[DFT-PBEsol] anti-rutile Ti₂N: formation energy from the elements = -1.47 eV atom⁻¹ [experiment: formation enthalpy = -397.4 kJ/mol, or -1.373 eV/atom (handbook value quoted as experimental)]